Calculated properties

According to HSE, B2 YRh has a net magnetization of 0.0 μB/atom. At the B3LYP level, LaOs4Sb12 (Im-3) shows a net magnetization of 0.0 μB/atom. At the OFR2 level, HfRh3 (Pm-3m) shows a net magnetization of 0.0 μB/atom. When FeBr2 (P-3m1) is measured, the saturation moment per atom is 1.416 μB (in a saturating field, 4.2 K, magnetization above the metamagnetic transition at 3.15 T). At the PBE0 level, FeBr2 (iron(II) bromide) (P-3m1) (remark: in its own antiferromagnetic order) shows a net magnetization of 0.0 μB/atom. Experimentally, GdPt (Pnma) has a net moment of 3.35 μB/atom (at 4.2 K, from the spontaneous magnetisation). According to HSE, GdPt (Pnma) has a net magnetization of 3.6 μB/atom. According to r2SCAN+D3, A15 Nb3Pb (Pm-3n) has a net magnetization of 0.0 μB/atom. At the vdW-DF2 level, Ti3SiC2 (P63/mmc) shows a net magnetization of 0.0 μB/atom. According to PBE0, L21 Pd2TiIn has a net magnetization of 0.3 μB/atom. Measurements on Fe2CoGa (L2_1, Fm-3m) find a saturation moment per atom of 1.27 μB. At the rev-vdW-DF2 level, Fe2CoGa (F-43m) shows a net magnetization of 1.3 μB/atom. As measured, Pd2MnSn (Fm-3m) has a saturation moment per atom of 1.06 μB (L2_1). At the r2SCAN+rVV10 level, Heusler Pd2MnSn shows a net magnetization of 1.1 μB/atom. At the r2SCAN+D4 level, LaVI5O16 (P21/c) shows a net magnetization of 0.0 μB/atom. At the HSE level, brownmillerite-type Sr2Co2O5 (Ima2) (remark: in its own antiferromagnetic order) shows a net magnetization of 0.0 μB/atom. As measured, Cu2MnIn (Fm-3m) has a saturation moment per atom of 1.01 μB (L2_1 (Heusler), per Mn atom, from saturation magnetisation at 0 K, magnetic measurements). According to revPBE, Cu2MnIn (Fm-3m) has a net magnetization of 1.0 μB/atom. At the GGA-PBE level, Sr2CuO2Cl2 (I4/mmm) shows a net magnetization of 0.0 μB/atom. In experiments on ZnCr2Se4 (Fd-3m), the saturation moment per atom is 0.8571 μB (spinel, 2 K, magnetisation). According to GGA-PBE, ZnCr2Se4 (Fd-3m) has a net magnetization of 0.9 μB/atom. Experimentally, FeCr2O4 (Fd-3m) has a saturation moment per atom of 0.12 μB (spinel). According to HSEsol, spinel iron chromite (remark: in its own antiferromagnetic order) has a net magnetization of 0.0 μB/atom.